PET-OMat-S+D3(BJ) (machine-learned potential) gives GaBPSb (I2₁2₁2₁) an energy of formation of 0.04 eV/atom.

GGA-PBEsol predicts that VPd₂Au (P4/mmm) has an energy of formation of -0.22 eV/atom.

r2SCAN+rVV10 gives Ti4NiPd (P4/mmm) an energy of formation of -0.38 eV/atom.

GGA-PBEsol predicts that Co₆ZnGaSi₄ (P6/mmm) has an energy of formation of -0.43 eV/atom.

HSE06 gives Y₂ZrZn (P4mm) (remark: doubtful: it includes the strain energy of another functional's geometry) an energy of formation of -0.09 eV/atom.

LDA predicts that BaIrAsO6 (P312) has an energy of formation of -1.85 eV/atom.

rMS-RPBEl gives IrWO₅ (Amm2) an energy of formation of -1.10 eV/atom.

vdW-DF-C09 gives Au₂GeS₃ (Cc) an energy of formation of -0.09 eV/atom.

HSE06 predicts that NbCu (P4/mmm) has an energy of formation of 0.16 eV/atom.

rVV10 gives In₄Pb₃GeTe₄ (Cm) an energy of formation of -0.07 eV/atom.

MACE-MPA-0 (machine-learned potential) gives ordered In₀.₆Ga₀.₄P₀.₄Sb₀.₆ (C2) an energy of formation of -0.19 eV/atom.

mBEEF predicts that NbSi₃CGe₃ (Amm2) has an energy of formation of 0.33 eV/atom.

PET-OMAD-S (machine-learned potential) gives W₄V₂CN₅ (P3m1) an energy of formation of -0.52 eV/atom.

WC predicts that La3P2S (Immm) has an energy of formation of -1.88 eV/atom.

revTPSS predicts that Pb₅HgSe₃Te₃ (P3m1) (remark: doubtful: it includes the strain energy of another functional's geometry) has an energy of formation of -0.37 eV/atom.

r²SCAN predicts that Mg₃SnSe₄ (I4̄2m) has an energy of formation of -1.09 eV/atom.

LDA predicts that Ti₂SiPTe₂ (P4̄m2) (remark: doubtful: it includes the strain energy of another functional's geometry) has an energy of formation of -0.80 eV/atom.

LDA predicts that In₄N₃P (Cm) has an energy of formation of -0.07 eV/atom.

MS-B86bl gives CaNi₄AsP₂ (P4/mmm) an energy of formation of -0.58 eV/atom.

RPA@r2SCAN predicts that Li₂TlAsO₄ (I4̄2m) has an energy of formation of -1.76 eV/atom.

GGA-PBEsol gives Pt₄Sb (I4/m) an energy of formation of -0.08 eV/atom.

HSE06 gives RbCsTe (P4/nmm) an energy of formation of -1.04 eV/atom.

HSE06 gives Zr₃VN₂ (Amm2) (remark: doubtful: it includes the strain energy of another functional's geometry) an energy of formation of -1.17 eV/atom.

HSE06 predicts that ZrNb₃C₂N₂ (P3m1) has an energy of formation of -0.75 eV/atom.

rVV10 gives ordered Hf₀.₅Ti₀.₅S₃ (Pm) an energy of formation of -1.23 eV/atom.

PET-MAD-S 1.6 (machine-learned potential) predicts that Ag2YGaSe4 (I-4) has an energy of formation of -0.87 eV/atom.

PET-MAD-S 1.6 (machine-learned potential) predicts that LaCuAs (P63/mmc) has an energy of formation of -1.06 eV/atom.

SOGGA gives scheelite-type YVO4 (I41/a) an energy of formation of -3.03 eV/atom.

r²SCAN predicts that Ca2Pd2In (Immm) has an energy of formation of -0.75 eV/atom.

PET-OMat-S+D3(BJ) (machine-learned potential) predicts that AuAlS₂ (Pccm) has an energy of formation of -0.74 eV/atom.

r²SCAN gives wurtzite GaN (P63mc) an energy of formation of -0.65 eV/atom. In experiments on GaN (P63mc), the formation enthalpy is -130 kJ/mol, or -0.67 eV per atom (a quantity whose measured values have been debated).

BLYP predicts that Li₂MgBr₃Cl (Amm2) (remark: doubtful: it includes the strain energy of another functional's geometry) has an energy of formation of -1.71 eV/atom.